DFT results

With GGA-PBEsol, we obtain for an In-on-Cd substitution in CdYbNa2Sb2 [Pmc2_1] (1 in 4) (remark: doubtful) a unit-cell parameter c of 7.541 angstrom.

Calculations on Ir substituting for V in tetragonal scheelite BiVO4 [I41/a] (1 in 4) with r2SCAN meta-GGA (remark: doubtful) yield a unit-cell parameter c of 11.53 angstrom and a change in cell volume per atom of 2.757 %.

With GGA-PBEsol, we obtain for AlPrGe [I4_1md] (remark: doubtful) a unit-cell parameter c of 14.79 angstrom. Experimentally, it has a = 4.253, c = 14.641 Å (diffraction).

Calculations on a Se-on-I substitution (site 3 of 3) in W2O3I4 [P-1] (1 in 16) with r2SCAN+rVV10 (remark: doubtful: the cells may differ in a second way, such as a distortion that only some of them made, so their differences needn't come from the stated change) yield a unit-cell parameter c of 8.725 angstrom.

Calculations on Au substituting for Hg in stannite Cu2HgGeS4 [I-42m] (1 in 4) with r2SCAN meta-GGA (remark: doubtful) yield a unit-cell parameter c of 10.46 angstrom.

With r2SCAN meta-GGA, we obtain for an Au-on-Ag substitution in Zn4Cu5Ag [P4/mmm] (1 in 4) (remark: doubtful: two programs disagree under PBEsol) a unit-cell parameter c of 15.70 angstrom.

With r2SCAN+D3(BJ), we obtain for IOF3 [P2_12_12_1] a unit-cell parameter c of 11.17 angstrom.

Calculations on Zn substituting for Hg in HgO [P3221] (1 in 12) with HSE06+D3 yield a unit-cell parameter c of 8.763 angstrom, a mean distance between the dopant and its 2 nearest neighbours of 1.915 angstrom and a change in cell volume per atom of -3.433 %.

Calculations on VTaZnO6 [Cm] with r2SCAN meta-GGA (remark: doubtful) yield a unit-cell parameter c of 6.507 angstrom and a β (conventional cell) of 113.3 degrees.

Calculations on a Hf-on-Cu substitution in Cu2BaO2 [I4_1/amd] (1 in 12) with r2SCAN meta-GGA yield a unit-cell parameter c of 9.850 angstrom, a mean distance between the dopant and its 2 nearest neighbours of 2.005 angstrom and a change in cell volume per atom of 3.977 %.

Calculations on Ag substituting for Ge in MgGeP2 [I-42d] (25% Ag) with r2SCAN meta-GGA yield a unit-cell parameter c of 10.97 angstrom, a mean distance between the dopant and its 4 nearest neighbours of 2.435 angstrom and a change in cell volume per atom of 0.615 %.

Calculations on an In-on-Al substitution in Al2CuMo [P4/mmm] (25% In) with r2SCAN meta-GGA yield a unit-cell parameter c of 3.576 angstrom, a mean distance between the dopant and its 12 nearest neighbours of 2.767 angstrom and a change in cell volume per atom of 6.211 %.

With r2SCAN meta-GGA, we obtain for a Rb-on-K substitution in Ag2K2GeSe4 [Fddd] (1 in 8) (remark: doubtful) a unit-cell parameter c of 22.03 angstrom.

With r2SCAN meta-GGA, we obtain for a Sc-on-Nb substitution (7-fold site) in Nb5Te4 [I4/m] (1 in 15) a unit-cell parameter c of 4.095 angstrom and a change in cell volume per atom of 8.468 %.

Calculations on a Zn-on-Ni substitution in CdI2-type NiO2 (16.7% Zn) with r2SCAN+D3(BJ) (remark: doubtful) yield a unit-cell parameter c of 4.347 angstrom.

Calculations on a Pb-on-Sn substitution in Sn2KI5 [Fmmm] (1 in 8) with r2SCAN meta-GGA yield a unit-cell parameter c of 15.79 angstrom, a mean distance between the dopant and its 8 nearest neighbours of 3.425 angstrom and a change in cell volume per atom of 0.744 %.

Calculations on an Au-on-Co substitution (4-fold site) in hexagonal Co2P (1 in 18) with GGA-PBEsol yield a unit-cell parameter c of 3.344 angstrom, a mean distance between the dopant and its 4 nearest neighbours of 2.427 angstrom and a change in cell volume per atom of 3.595 %.

With GGA-PBEsol, we obtain for Be substituting for Sn in SnS2 [I41/amd] (1 in 8) a unit-cell parameter c of 9.998 angstrom, a mean distance between the dopant and its 6 nearest neighbours of 2.416 angstrom and a change in cell volume per atom of -0.693 %.

With r2SCAN meta-GGA, we obtain for an I-on-Te substitution (next to 3 Pb and 3 Sn) in SnPb3Te4 [R-3m] (1 in 16) (remark: doubtful: two programs disagree under PBEsol) a unit-cell parameter c of 44.80 angstrom.

With r2SCAN meta-GGA, we obtain for a Bi-on-Ni substitution in Ni3Cs2S4 [P6_3/mmc] (1 in 12) a unit-cell parameter c of 15.30 angstrom, a mean distance between the dopant and its 4 nearest neighbours of 2.728 angstrom and a change in cell volume per atom of 4.143 %.

Calculations on an As-on-S substitution (site 3 of 3) in Hg6S5Te [C2] (1 in 15) with r2SCAN+D3(BJ) yield a unit-cell parameter c of 19.34 angstrom, a mean distance between the dopant and its 2 nearest neighbours of 2.497 angstrom and a change in cell volume per atom of -0.882 %.

With r2SCAN meta-GGA, we obtain for a P-on-O substitution (site 2 of 2) in Ni4CaO8 [R-3m] (12.5% P) (remark: doubtful: the cells may differ in a second way, such as a distortion that only some of them made, so their differences needn't come from the stated change) a unit-cell parameter c of 17.39 angstrom.

Calculations on a Pb-on-Ge substitution in rhombohedral GeTe (1 in 27) with r2SCAN meta-GGA (remark: doubtful: the k-mesh, or the interpolation on it, may be too coarse) yield a unit-cell parameter c of 11.25 angstrom and a mean distance between the dopant and its 6 nearest neighbours of 3.209 angstrom.

With r2SCAN meta-GGA, we obtain for a La-on-Ti substitution (7-fold site) in Ti5Se4 [I4/m] (10% La) a unit-cell parameter c of 3.576 angstrom, a mean distance between the dopant and its 7 nearest neighbours of 3.020 angstrom and a change in cell volume per atom of 11.88 %.

With GGA-PBEsol, we obtain for Ta substituting for Lu in scheelite-type LuVO4 [I41/a] (1 in 4) a unit-cell parameter c of 10.65 angstrom, a mean distance between the dopant and its 8 nearest neighbours of 2.112 angstrom and a change in cell volume per atom of -4.823 %.

With GGA-PBEsol, we obtain for BaGe2 [Cmmm] a unit-cell parameter c of 4.790 angstrom, a crystal density of 5.692 g/cm³, a mean NN distance of 2.862 angstrom and a mean Ge–neighbor distance (3 nearest neighbors) of 2.575 angstrom. In experiments on BaGe2 (orthorhombic BaSi2 type, Pnma), the density is 5.14 g/cm³.

Calculations on Ge substituting for S in chalcopyrite AgGaS2 [I-42d] (1 in 16) with r2SCAN meta-GGA (remark: doubtful: two programs disagree under PBEsol) yield a unit-cell parameter c of 10.51 angstrom.

With r2SCAN+D3(BJ), we obtain for a Se-on-Te substitution (site 5 of 5) in La2Te5 [P2_1/m] (1 in 20) (remark: doubtful) a unit-cell parameter c of 22.67 angstrom.

Calculations on a Zn-on-Cu substitution in CuBS2 [I-42d] (25% Zn) with r2SCAN meta-GGA (remark: doubtful) yield a unit-cell parameter c of 9.026 angstrom.

Calculations on a Hg-on-Ga substitution (11-fold site) in Ga5IrTi [P4/mmm] (1 in 20) with r2SCAN meta-GGA (remark: doubtful: the cells may differ in a second way, such as a distortion that only some of them made, so their differences needn't come from the stated change) yield a unit-cell parameter c of 6.367 angstrom.

With r2SCAN+D3(BJ), we obtain for As substituting for Se (next to 3 Hf) in Hf2ZrS4Se2 [P3m1] (1 in 8) (remark: doubtful: the k-mesh, or the interpolation on it, may be too coarse) a unit-cell parameter c of 18.02 angstrom, a mean distance between the dopant and its 3 nearest neighbours of 2.708 angstrom and a change in cell volume per atom of -0.395 %.

With r2SCAN meta-GGA, we obtain for a C-on-N substitution (site 4 of 7) in TiZr2Hf4N7 [R3m] (14.3% C) (remark: doubtful) a unit-cell parameter c of 54.67 angstrom.